Simulation summary

- wolframite-type NiMoO4 in P2/c: TASK magnetization M 0.33 μ_B/atom
- Zr2AgAuHg4 in Amm2, no. 38: MACE-MPA-0 (machine-learned potential) (remark: doubtful: it relaxed to a cell whose proportions differ from the given one's by over 8%) lowest Γ-point phonon frequency excluding acoustic modes (imaginary reported as negative) 22.30 cm⁻¹
- elpasolite Cs2NaYBr6, +1.6% biaxial strain parallel to (001), zero out-of-plane strain: PBE0@PBE theoretical band gap E_g 6.41 eV
- Ba2Mg2Sb3 in C2/m, +1% uniaxial strain along [001]: r²SCAN theoretical band gap E_g 0.49 eV
- InGaS3 in Cmc2_1, no. 36, biaxially strained by +2.4% in the (010) plane: DD-RSH-CAM theoretical minimum vertical band gap 2.847 eV [experiment: unstrained InGaS3 (P61): band gap 2.73 eV (imaging spectroscopic ellipsometry)]
- Ti3WC2N2 in R-3m, no. 166: PET-OMAD-S (machine-learned potential) V/N 9.7 Å³ per atom
- V2NiRu7Si6 in Fmm2, -0.75% biaxial strain in the (001) plane: OFR2 D(E) averaged from about 0.4 eV below to about 0.4 eV above E_F 0.546 states/eV per atom
- MnCoB2 in Pmc2_1, no. 26, pressurized to 2 GPa: PBEsol magnetization M 0.48 μ_B/atom [experiment: Co0.5Mn0.5B (alloy, Pnma) at ambient pressure: saturation moment per atom 0.4245 μB (VSM)]
- Ba4Zr4O11 in Amm2: HSE06 (remark: doubtful) theoretical minimum vertical band gap 1.072 eV
- In4AlP3SbAs in Cm, no. 8, ordered P1 structure with 67% unlike-atom pairs: PBEsol energy relative to the Cm ordering 3.275 meV/atom
- HgSbP in R3m, no. 160: PBEsol lowest Γ-point phonon frequency excluding acoustic modes (imaginary reported as negative) 34.87 cm⁻¹
- tetragonal SrCuO2: LDA V/N 12.6 Å³ per atom
- TlIH6 in R-3m, no. 166: r²SCAN formation energy from the elements 0.70 eV atom⁻¹
- MnTiVO4 in Cm: HSE06 (remark: not the ground state) maximum spin magnetic moment on a single atom 4.514 μB
- HfO3 in Cmcm, no. 63, biaxially strained by -1% in the (010) plane: rev-vdW-DF2 optical transition energy (median) 9.202 eV, strain-induced change in total energy 2.704 meV/atom, mean biaxial stress (tension positive) -3.401 GPa
- Mg3Al2P4 in C2/c, no. 15, pressurized to 6 GPa: GW (G0W0@HSE06) theoretical minimum vertical band gap 2.200 eV
- TiSi4C4Sn in Cm, no. 8: PBEsol V/N 13.4 Å³ per atom
- ZnSnAsP in I212121, +3.6% uniaxial strain along [100]: r²SCAN V/N 24.2 Å³ per atom
- niobium(II) oxide (NbO) in I-4m2, no. 119: rSCAN D(E) averaged from about 0.4 eV below to about 0.4 eV above E_F 0.626 states/eV per atom
- Ni2AgSn in Amm2: PBEsol formation energy from the elements -0.03 eV atom⁻¹
- Ca2TeF2 in P-3m1: TASK (remark: doubtful) directional harmonic mean hole mass ⟨1/m_h*⟩⁻¹ 0.638 m₀
- Ir7Ga in Fm-3m: r²SCAN formation energy from the elements -0.09 eV atom⁻¹
- Ru2PdSi2 in P4/mbm, no. 127: PET-OMat-S (machine-learned potential) Voigt–Reuss–Hill shear modulus 33.63 GPa, E_Hill 95.87 GPa, second-order elastic constant C11 248.3 GPa, second-order elastic constant C12 247.7 GPa, second-order elastic constant C13 144.5 GPa, second-order elastic constant C33 359.9 GPa
- SrLaScO4 in I4mm, no. 107: TPSS theoretical minimum vertical band gap 3.457 eV